Computed values

Ga2Al3AsSb4 [R3m, #160] was studied in PBEsol, where its elastic constant C33 equals 110.6 GPa and its elastic constant C44 equals 27.40 GPa.

Within PBE, the (100) surface of MnP-type WP [Pnma] (5.8 Å film) is found to have an average nearest-neighbor distance of 2.442 angstrom, an extent of the slab's atomic coordinates along the surface normal of 4.649 angstrom and a minimum distance between any two atoms of 2.387 angstrom.

AlNbO4 (100) [P2_1, #4] (slab thickness = 14.6 Å) was studied in HSE06, where its EA equals 4.59 eV.

The (100) surface of VCoSi [Pnma] (5.9 Å film) was studied in PBEsol, where its E_surf equals 3.41 J/m2.

TiSnS4 [C2/m, #12] was studied in LDA, where its near-Fermi-level density of states (DOS, window half-width ≈ 0.2 eV) equals 0.198 states/eV per atom.

B2NP (11-20) [P3m1, #156] (slab thickness = 10.1 Å) was studied in PET-OMat-S (machine-learned potential), where its E_surf equals -0.14 J/m2.

A (110) thin film of Hf2Au (approx. thickness 9 Å, Cu instead of the outermost Au) was studied in PBEsol, where its near-Fermi-level density of states (DOS, window half-width ≈ 0.2 eV) equals 1.248 states/eV per atom.

The Na_Zr defect in ZrNi2 [Fd-3m, #227] (1 out of 8) was studied in PBE, where its unit-cell parameter a equals 6.959 angstrom, its mean dopant-site bond length (CN = 16) equals 2.926 angstrom and its lattice volume change on a per-atom basis equals -0.484 %.

Within LDA, a 2D sheet of Sn2PtSSe5 [Cm, #8] (2-layer) (remark: doubtful) is found to have an EA of 4.88 eV.

beta-NaFeO2-type MgSiN2 (010) (slab thickness = 9.7 Å) was studied in PBE, where its E_surf equals 1.93 J/m2.

beta-Si3N4 (0001) [P6_3/m, #176] (slab thickness = 4.4 Å) was studied in PBE+D3(BJ), where its E_vac − E_VBM equals 5.80 eV.

Within PET-OMat-S (machine-learned potential), CaAl2PbSi (11-20) [P3m1, #156] (slab thickness = 8.7 Å) is found to have an E_surf of 0.54 J/m2.

A neutral Hf vacancy in Hf2ZrTiO8 [I-42m] (24-atom cell, from the pure elements) was studied in LAK (remark: doubtful: it includes the strain energy of another functional's geometry), where its formation energy E_f equals 16.61 eV.

Within r2SCAN, the Bi_Ta defect in TaSe2 [P6_3/mmc, #194] (1 out of 8) (remark: doubtful: it includes the strain energy of another functional's geometry) is found to have a substitutional energy of 3.67 eV.

CdI2-type MgI2 [P-3m1] was studied in PBE+D3(BJ), where its cell volume per atom equals 33.5 Å³ per atom. Experimentally, it has a volume of 34.18 Å³/atom (150 K, diffraction).

Within LDA, a sheet of ZnSn3O4 [I4mm] (2 layers) (remark: doubtful) is found to have an E_vac − E_VBM of 5.10 eV.

Within r²SCAN+rVV10, a 2D sheet of ZrSnS2Se2 [Cm, #8] (2-layer) is found to have a near-Fermi-level density of states (DOS, window half-width ≈ 0.2 eV) of 0.100 states/eV per atom.

The neutral V_Te defect (site 6 of 6) in Mo4SSeTe6 [P3m1, #156] (36 atoms/cell) was studied in HSE06, where its theoretical largest eigenvalue gap in the neighborhood of the Fermi level equals 0.269 eV and its theoretical energy separation between the highest filled and lowest empty states equals 0.269 eV.

Within rVV10, the (110) surface of GeAlAsSe [P4/mmm] (10.9 Å film) is found to have a theoretical E_gap of 0.00 eV.

A sheet of Pb6SnGeI16 was studied in HSE06, where its E_vac − E_VBM equals 6.39 eV.

Within PBE, ordered AlP0.5As0.5 [Pm, #6] is found to have an E_f of -0.56 eV atom⁻¹.

A (10-10) thin film of PtTe2 (approx. thickness 14 Å, Se instead of the outermost Te) was studied in PBE, where its near-Fermi-level density of states (DOS, window half-width ≈ 0.2 eV) equals 0.437 states/eV per atom.

Within r2SCAN, hexagonal Pd2Ge [P-62m, #189] (remark: doubtful: it includes the strain energy of another functional's geometry) is found to have an E_f of -0.53 eV atom⁻¹.

Within LDA, the neutral V_Zr defect in ordered Hf0.5Zr0.5Se2 [P-3m1, #164] (36-atom supercell, referenced to the pure elements) (remark: doubtful: it includes the strain energy of another functional's geometry) is found to have a formation energy E_f of 7.47 eV.

Within PBE, TiGe2O6 [C222] is found to have a mean high-frequency relative permittivity of 2.973 and a n_avg (long-wavelength limit, mean over directions) of 1.724.

PdS2 (010) [Pbca, #61] (slab thickness = 8.4 Å) was studied in LDA, where its workfunction equals 5.15 eV.

Within PBE+D3(BJ), the neutral N_i defect in Al (27 atoms/cell) (remark: doubtful) is found to have a near-Fermi-level density of states (DOS, window half-width ≈ 0.4 eV) of 0.382 states/eV per atom.

Within revPBE, Fe2B [I4/mcm] is found to have a near-Fermi-level density of states (DOS, window half-width ≈ 0.4 eV) of 0.802 states/eV per atom, a near-E_F spin polarization of -10.23 % and a maximum local spin moment of 1.812 μ_B. In the lab, Fe2B (I4/mcm) shows an ordered moment of 1.9 μB (tetragonal CuAl2-type, for Fe).

A 2D sheet of HfZrNbS6 [Cm, #8] (2-layer) was studied in PBE+D3(BJ), where its average nearest-neighbor distance equals 2.503 angstrom, its vertical height h between the lowest and highest atoms equals 8.767 angstrom and its avg. interlayer spacing equals 5.746 angstrom.

The Al_Si defect in FeB-type LaSi (1 out of 16) was studied in PBEsol, where its unit-cell parameter a equals 8.358 angstrom, its lattice parameter b equals 3.980 angstrom, its unit-cell edge length c equals 6.002 angstrom, its mean dopant-site bond length (CN = 2) equals 2.554 angstrom and its lattice volume change on a per-atom basis equals 0.786 %.

Within PBE, AgAl (10-11) [R-3m, #166] (slab thickness = 7.7 Å) (remark: doubtful) is found to have a near-Fermi-level density of states (DOS, window half-width ≈ 0.2 eV) of 0.360 states/eV per atom.

Within PBEsol, KI [Pm-3m, #221] is found to have a theoretical largest eigenvalue gap in the neighborhood of the Fermi level of 3.295 eV and a theoretical energy separation between the highest filled and lowest empty states of 3.295 eV. In the lab, KI (rock salt, Fm-3m) shows a band gap of 6.34 eV (mostly low-temperature values).